First-principles data

NbTa5N6(10-10) (P-62m), 13.5 Å film by DFT-PBEsol -> average nearest-neighbor distance ⟨dNN⟩ 2.043 Å, z_max − z_min of the slab's atomic positions 12.57 Å, minimum interatomic distance 1.954 Å
Al2Sc4YN7 (Cm), neutral Va_Sc center (site 4 of 4), 42-atom cell, from the pure elements by DFT-PBEsol -> formation enthalpy 9.24 eV
NiCoSi4(100) (Pmmn), 7.6 Å film by DFT (LDA) -> density of electronic states g(E) within roughly 0.2 eV on either side of the Fermi level 0.432 states/eV per atom
In2PSb (P3m1) by DFT-PBEsol (remark: doubtful: it includes the strain energy of another functional's geometry) -> heat of formation -0.06 eV atom⁻¹
SnGeO4 (Cmmm) by DFT (LDA) -> mean atomic volume 10.4 A^3/atom
MnNi6Se8 (Fm-3m), neutral Va_Se center (5-fold site), 30-atom cell by DFT-PBE -> density of electronic states g(E) within roughly 0.4 eV on either side of the Fermi level 0.763 states/eV per atom, spin polarisation near the Fermi level 5.65 %, highest spin moment of any atom 2.829 μ_B
rock-salt TiN (Fm-3m) by PBE+D2 -> density of electronic states g(E) within roughly 0.4 eV on either side of the Fermi level 0.398 states/eV per atom
Sn3ZrSe8 (P-3m1), sheet, 2 layers by HSEsol -> computed E_gap 0.89 eV
TiTaCo2Si2 (Pmn21) by DFT-PBEsol -> mean atomic volume 12.8 A^3/atom
Nb2TaN3(010) (Amm2), 4.4 Å film by DFT-PBEsol -> density of electronic states g(E) within roughly 0.2 eV on either side of the Fermi level 0.926 states/eV per atom
AsPNb2O8 (Pc) by DFT-PBEsol -> heat of formation -2.17 eV atom⁻¹
AlGa2InP4 (Amm2) by PW91 -> directionally averaged hole effective mass (harmonic mean) 0.243 m0
Ti2CN (R-3m), (11-20) surface, 4.5 Å film by vdW-DF2 -> computed E_gap 0.00 eV
Al3GaO6(11-20) (R-3), 7.3 Å film by DFT-PBEsol -> CBM depth below vacuum 4.52 eV
WMoAl10 (P312), neutral Al vacancy (site 2 of 5), 36-atom cell, from the pure elements by PET-OMAD-S (machine-learned potential) -> formation enthalpy 1.53 eV
Sn2SiGeO8 (P1) by DFT-PBE -> average nearest-neighbor distance around Ge (CN = 4) 1.761 Å
ZrTi2O (Cmmm), (100) surface, 11.7 Å film by DFT-PBEsol (remark: doubtful: it includes the strain energy of another functional's geometry) -> surface energy γ 1.99 J m-2
ZnSnSe2 (R3m), sheet, 2 layers by DFT (LDA) (remark: doubtful) -> ionization potential 6.31 eV
barium disulfide (BaS2) (C2/c), (010) surface, 4.8 Å film by DFT-PBE -> CBM depth below vacuum 3.34 eV
AgInI2 (I4/mcm) by DFT-PBEsol -> density 6.323 g/cm3, average nearest-neighbor distance ⟨dNN⟩ 2.999 Å, a 8.202 Å, lattice constant c 7.440 Å, average nearest-neighbor distance around In (CN = 14) 3.722 Å
NiMnCoCu (P4mm) by DFT-PBEsol -> density of electronic states g(E) within roughly 0.4 eV on either side of the Fermi level 1.016 states/eV per atom, spin polarisation near the Fermi level 14.66 %, highest spin moment of any atom 2.449 μ_B
Mo4Ti(110) (I4/m), 10.0 Å film by DFT (LDA) (remark: doubtful: it includes the strain energy of another functional's geometry) -> surface energy γ 3.71 J m-2
calcium diantimonide (CaSb2) (Cmcm), (100) surface, 4.6 Å film by DFT-PBE (remark: doubtful: the gap is so narrow that the bands may be crossed or inverted) -> computed E_gap 0.10 eV; vs lab value: bulk CaSb2 (P21/m): band gap = 0 eV (a metal, no gap)
Co3Pd5FeNi3 (P31m) by DFT-PBE -> density of electronic states g(E) within roughly 0.4 eV on either side of the Fermi level 1.141 states/eV per atom, spin polarisation near the Fermi level -67.09 %, highest spin moment of any atom 2.918 μ_B, E_mix (ref. NiFe2Co and NiPd2Co, both P-6m2) -28.74 meV/atom
zinc-blende SiGe, As_Ge center, 1 in 16 by hybrid DFT (HSE06) (remark: doubtful) -> total spin moment ms of the cell 0.000 μ_B, highest spin moment of any atom 0.000 μ_B
rock-salt ScN (Fm-3m) by DFT (r2SCAN) -> a 4.510 Å; vs lab value: a = 4.496 Å (face-centred cubic)
SnMg2S3(010) (Immm), 13.7 Å film by DFT-PBEsol -> computed min. direct gap 1.108 eV
B3P2As (I-4m2), neutral B vacancy (next to 4 P), 30-atom cell, from the pure elements by DFT-PBEsol (remark: doubtful) -> formation enthalpy 3.75 eV
epsilon-InSe (P-6m2), neutral Se-on-In antisite (site 2 of 2), under +2% of biaxial strain in the (0001) plane, 32-atom cell, Se-rich by MACE-MPA-0+D3(BJ) (machine-learned potential) -> formation enthalpy 0.89 eV
TiZrBa2O6 (P4mm) by DFT-PBE -> highest zone-center phonon frequency of the computed cell 725.1 cm-1
In8Te3Se3S2 (P3m1) by PBE+D3(BJ) -> a 4.095 Å, lattice constant c 33.58 Å
TiZrSi2(010) (Pmn21), 20.3 Å film by DFT-PBE -> density of electronic states g(E) within roughly 0.2 eV on either side of the Fermi level 0.492 states/eV per atom